DFT results

| compound | space group | system | method | remark | result | experiment |
|---|---|---|---|---|---|---|
| monoclinic BiO4P | Cm | - | r2SCAN | - | energy of formation -2.07 eV per atom | BiO4P (monoclinic, P21/c): formation enthalpy = -1173 kJ/mol, or -2.026 eV/atom |
| Ca3Pb | Pm-3m | - | r²SCAN+rVV10 | - | density 4.32 g/cm³; energy above competing phases 47 meV/atom; cohesive energy 2.93 eV/atom; states at Fermi level 0.08 per eV per atom | - |
| cubic Ru2ZrGa intermetallic | Fm-3m | - | PBEsol with the coupling to phonons | - | Sommerfeld coefficient γ 13.14 mJ/(mol K²) | - |
| monoclinic AlCl2N3 | C2/m | - | r²SCAN+rVV10 | without LO-TO splitting | top optical phonon 2322 cm⁻¹ | - |
| trigonal calcium magnesium nitride (CaMg2N2) | P-3m1 | - | vdW-DF3-opt2 | - | net moment 0.00 μB per atom | - |
| TlInSe2 | R3m | temperature: 600, carriers: electrons, doping: 19 | r2SCAN | - | share of polar phonons in the pure crystal's scattering of electrons at 600 K 95 %; electrons' deformation potential 0.8 eV; electronic permittivity, as AMSET was given it 10.8 | - |
| hexagonal KHgSn intermetallic | P63/mmc | - | r²SCAN+rVV10, from the optical spectrum | - | plasma energy of the free electrons 3.58 eV | - |
| BaMg2S3 | Cc | - | r2SCAN | - | largest coupling k² of a plate's longitudinal thickness vibration 2.6 %; largest longitudinal piezoelectric strain coefficient 32.6 pC/N; largest longitudinal piezoelectric stress coefficient e 0.48 C/m²; largest longitudinal piezoelectric voltage coefficient g 330.8 mV m/N; hydrostatic piezoelectric coefficient 7.5 pC/N; largest piezoelectric shear coefficient of any cut 46.4 pC/N | - |
| trigonal zirconium niobium gallium carbide (ZrNbGaC) | P-3m1 | - | PBE | - | net moment 0.00 μB per atom | - |
| orthorhombic Y2WOs3Al8 intermetallic | Cmcm | - | a learned potential, quasi-harmonic to first order, on a structure that the potential relaxed and DFT didn't | - | thermal expansion along c at 300 K by a learned potential 4.7 10⁻⁶/K | - |
| tetragonal CaGa4 intermetallic | I4/mmm | - | r2SCAN | - | chroma C* 2; lightness L* 82; yellowness b* -2; least plasma energy over polarisations 2.93 eV; plasmonic quality −ε1/ε2 at 555 nm 0.00; reflectance at 555 nm 61 % | - |
| orthorhombic FHHgO | P212121 | - | r2SCAN | - | volume 12.8 Å³ per atom | volume = 12.59 Å³/atom (diffraction) |
| cubic MgZrAu2 intermetallic | Fm-3m | - | PBEsol | - | density 11.53 g/cm³; states at Fermi level 0.47 per eV per atom | - |
| 6R-S2Ta | - | - | r²SCAN, from the optical spectrum | - | plasma energy of the free electrons 3.54 eV | S2Ta (P63/mmc): plasma energy = 2.98 eV (single crystal, in the basal plane, in-plane reflectivity) |
| LiBi2SbO6 | R3 | - | HSE06 | - | calculated least direct gap 4.62 eV; density 7.86 g/cm³; energy above competing phases 39 meV/atom | - |
| hexagonal CCsFO3Sn | P-6m2 | - | r2SCAN | - | energy of formation -1.81 eV per atom | - |
| orthorhombic Cl2Na5PS4 | Amm2 | - | a learned potential, harmonic, on a structure that the potential relaxed and DFT didn't | - | lowest optical phonon at Γ (negative if imaginary) by a learned potential 75 cm⁻¹; highest phonon at Γ without the LO shift by a learned potential 566 cm⁻¹; lowest phonon among the waves that double the cell (negative if imaginary) by a learned potential -49 cm⁻¹; most imaginary phonon (negative, or 0 if there is none) by a learned potential -49 cm⁻¹; top of the phonon spectrum by a learned potential 590 cm⁻¹ | - |
| tetragonal F2FeOTl | P4/mmm | - | r2SCAN | - | electrons' distance to the next band at their edge 0.50 eV; density-of-states mass of the holes 3.39 mₑ; hole mass in the lightest direction 1.11 mₑ; hole mass in the heaviest direction 2.18 mₑ; holes' distance to the next band at their edge 0.03 eV; electrons' least distance to the next band, among the states near their edge 0.50 eV | - |
| NaNbMoO6 | P21 | - | r²SCANh | - | calculated band gap 3.45 eV | - |
| trigonal lithium calcium lanthanum nitride (LiCaLaN2) | P3m1 | - | PBEsol | - | energy of formation -0.95 eV per atom | - |
| Hg2SbF7 | C2/m | - | r²SCAN+D4 | - | volume 18.2 Å³ per atom | - |
| hexagonal Re2Ga intermetallic | P63/mmc | - | r2SCAN | - | net moment 0.00 μB per atom | - |
| NbICl4 | I4 | - | r²SCAN+rVV10 | - | energy of formation -1.31 eV per atom | - |
| rhombohedral rhodium platinum hydride (Rh3Pt7H2) | R-3m | - | r2SCAN | - | energy of formation 0.02 eV per atom | - |
| ZrIrBi | F-43m | - | r2SCAN | - | electronic permittivity by r2SCAN 17.96 | - |
| skutterudite BaRu4Sb12 | - | - | PBEsol, quasi-harmonic to first order | - | mean linear thermal expansion at 300 K by PBEsol 8.8 10⁻⁶/K; mean linear thermal expansion from 300 to 1000 K by PBEsol 9.3 10⁻⁶/K; mean Grüneisen parameter at 300 K by PBEsol 1.57; thermal pressure coefficient at 300 K by PBEsol 2.67 MPa/K | - |
| orthorhombic F4In2OTi | Pnma | - | r²SCAN+rVV10 | - | energy of formation -2.70 eV per atom | - |
| orthorhombic potassium copper selenide (KCu8Se2) | Cmmm | - | PBEsol | - | resistivity at 300 K of a square wire 8 nm wide 25.4 μΩ cm | - |
| tetragonal palladium scandium ruthenium telluride (PdSc2RuTe2) | P-4m2 | - | r2SCAN | - | mean electron mass 0.61 electron masses | - |
| hexagonal nickel indium arsenide (Ni3InAs) | P-6m2 | - | a learned potential, quasi-harmonic to first order, on a structure that the potential relaxed and DFT didn't | - | mean linear thermal expansion at 300 K by a learned potential 15.4 10⁻⁶/K; mean Grüneisen parameter at 300 K by a learned potential 2.34; thermal pressure coefficient at 300 K by a learned potential 6.48 MPa/K; thermal expansion along a at 300 K by a learned potential 12.5 10⁻⁶/K; thermal expansion along b at 300 K by a learned potential 12.5 10⁻⁶/K; thermal expansion along c at 300 K by a learned potential 21.4 10⁻⁶/K | - |
| Th(CN2)2 | P4/mmm | - | r2SCAN | - | energy of formation -0.74 eV per atom | - |
| monoclinic RbSSbSe | Cc | - | r²SCAN+rVV10 | - | energy above competing phases 21 meV/atom | - |